Calculated properties

TPSSh predicts that La$_4$Se$_3$S$_3$ (space group P-1, No. 2) (superlattice with 2/2 periodicity) has an onset of the high-absorption region (α ≥ 10/μm) of 2.820 eV, a reflectance (589 nm) of 26.63 %, a refractive index at 589 nm of 3.127, a k at 589 nm of 0.122, a refractive index at 193 nm of 2.160 and a k at 193 nm of 2.157.

PET-MAD-S 1.6 (machine-learned potential) predicts that Nb2Se3 (space group P21/m) has an E$_{form}$ of -1.0 eV atom⁻¹.

HSE gives Mg$_4$NiPdAl$_2$ (space group P-6m2, No. 187) (superlattice with 1/1 periodicity) an electronic density of states near the Fermi level (within about 0.4 eV) of 0.279 states/eV per atom.

TM predicts that Hf$_4$Ir$_3$Rh$_3$ (space group Cmme, No. 67) (superlattice with 2/2 periodicity) has an electronic density of states near the Fermi level (within about 0.4 eV) of 0.677 states/eV per atom.

EAM (force field) gives MoWPt$_4$ (space group Pmmm, No. 47) (superlattice with 1/1 periodicity) a Voigt–Reuss–Hill shear modulus of 23.10 GPa, a Young's modulus E in the Hill approximation of 66.70 GPa, a Poisson's ratio (Hill) of 0.444, an aggregate compressional wave velocity V$_P$ of 3.502 km/s, an isotropic aggregate V$_S$ of 1.113 km/s and a Debye temperature derived from elastic moduli of 150.6 K.

PET-OMAD-S (machine-learned potential) gives Ca$_2$Pd$_2$In (space group Immm, No. 71) a mean atomic volume of 22 Å3/atom.

PET-MAD-S 1.6 (machine-learned potential) gives InGaBiAs (space group Pmm2, No. 25) (superlattice with 1/1 periodicity) a K$_0$ of 47 GPa.

PBEsol+DMFT gives Zr$_4$Mn$_3$Rh (space group P4/mmm, No. 123) a calculated band gap of 0.0 eV.

mBEEF predicts that TiNi2Pt2 (space group P2/m) (1 + 1 superlattice) has an electronic density of states near the Fermi level (within about 0.4 eV) of 0.782 states/eV per atom, a DOS spin polarization near E$_F$ of -28.17 % and a maximum site-projected spin moment of 1.082 μB.

PET-OMAD-S (machine-learned potential) gives LaScPd2In2 (space group P-3m1) a Voigt–Reuss–Hill shear modulus of 13.94 GPa, a Young's modulus E in the Hill approximation of 39.44 GPa, a C$_{11}$ of 135.5 GPa, a C$_{12}$ of 114.3 GPa, a C$_{13}$ of 53.50 GPa and a C$_{33}$ of 71.25 GPa.

r²SCAN gives MnP-type zirconium monotelluride (space group Pnma, No. 62) a unit-cell edge length a of 7.434 Å, a b of 3.811 Å, a lattice parameter c of 6.999 Å, a calculated density of 7.330 g cm⁻³, an avg. NN distance r$_{NN}$ of 2.885 Å and an average bond length from Te to its 6 closest atoms of 2.979 Å. As measured, it has a = 7.391, b = 3.772, c = 6.943 Å (293 K, diffraction, on the paper's own axes).

r²SCAN predicts that Pt$_2$Ag (space group P-3m1, No. 164) has a unit-cell edge length a of 2.775 Å, a lattice parameter c of 7.087 Å, a calculated density of 17.50 g cm⁻³, an avg. NN distance r$_{NN}$ of 2.775 Å and an average bond length from Pt to its 12 closest atoms of 2.813 Å.